Simulation summary

Compound  Symmetry  System  measured  Functional  Result
rock-salt BaTe  Fm-3m  uniaxial [111] strain of -1.5%  -  PBE+D3(BJ)  strain energy Es 0.871 meV/atom; σ_uniaxial (tensile > 0) -0.410 GPa
AgAs2 (silver arsenide)  I4/mcm  -  -  MACE-MPA-0 (machine-learned potential)  ΔHf 0.28 eV per atom
Ta3WC4  C2/m  C2/m order with 46% unlike pairs  -  r2SCAN  ΔHf -0.49 eV per atom
Al4Sb3As  P3m1  -  -  PBE  B0 52 GPa
C3 Ge3 Hf1 Pb5  P3m1  at 2 GPa  -  PBEsol  volume per atom 21.6 Å³/atom
chalcopyrite LiInTe2  I-42d  +1.5% biaxial strain in the (001) plane  unstrained LiInTe2 (I-42d): a = 6.398, c = 12.46 Å; unstrained LiInTe2 (tetragonal, I-42d): density 4.87 g/cm³  PBE  lattice constant a 6.617 Å; unit-cell parameter c 12.55 Å; crystal density 4.556 g/cc; mean distance to the closest neighbouring atom 2.809 Å; d_min(In–first shell) 2.833 Å; longest In bond length in the first coordination shell 2.833 Å
ordered Ba0.5Sr0.5Ti0.5Zr0.5O3  F-43m  -  -  PBEsol  static relative permittivity 176.9
MgAg4Cd2Sn intermetallic  R-3m  uniaxial [0001] strain of -1.5%  -  PBE  lattice constant a 4.821 Å; unit-cell parameter c 23.68 Å; crystal density 8.355 g/cc; mean distance to the closest neighbouring atom 2.870 Å; d_min(Sn–first shell) 2.982 Å; longest Sn bond length in the first coordination shell 2.986 Å